Simulation summary

- Co$_{3}$Ni (space group P$\bar{6}$m2), (0001) in-plane biaxial strain of +1%, no out-of-plane cell relaxation: PBEsol magnetic moment 1.40 μB per atom
- TiVO$_{4}$ (space group I4$_{1}$md): PBEsol magnetic moment 0.17 μB per atom
- Cd$_{2}$LaAuTe$_{4}$ (space group P2/m): r²SCAN formation energy -0.67 eV per atom
- Ni$_{2}$W$_{2}$S$_{3}$Se$_{5}$ (space group P3m1): r²SCAN+rVV10 computed band gap 0.00 eV
- ordered Hg$_{0.6}$Zn$_{0.4}$Se (space group Cm): vdW-DF2 volume 30.4 Å³ per atom
- FeNi$_{6}$ (space group R$\bar{3}$m): r²SCAN-L (remark: doubtful: it includes the strain energy of another functional's geometry) formation energy 0.00 eV per atom
- RuCo2Ni2Si10 (space group R3m): r²SCAN density of states within about 0.4 eV of the Fermi level 0.254 states/eV per atom
- ZnSc$_{2}$Se$_{4}$ (space group R3m), keeping the ZnIn$_{2}$Se$_{4}$ lattice: r²SCAN+D3(BJ) computed band gap 0.31 eV; vs expt.: unstrained ZnSc2Se4 (Fd-3m): band gap = 1.33 eV (powder, band-to-band photoluminescence peak)
- ZrCrSi4C6 (space group Pmm2), -3% uniaxial strain along [001]: PBEsol computed band gap 0.00 eV
- Cs$_{2}$Ca$_{2}$H$_{2}$Cl$_{3}$F (space group C2/m): r²SCAN+SOC volume 25.7 Å³ per atom
- Mg$_{2}$Hf$_{2}$Sc (space group I4/mmm): PET-OMat-S (machine-learned potential) bulk modulus 65 GPa
- Mg$_{2}$CuGaSe$_{4}$ (space group Ama2): ωB97X (remark: doubtful: it includes the strain energy of another functional's geometry) energy relative to the I-42m order 30.28 meV/atom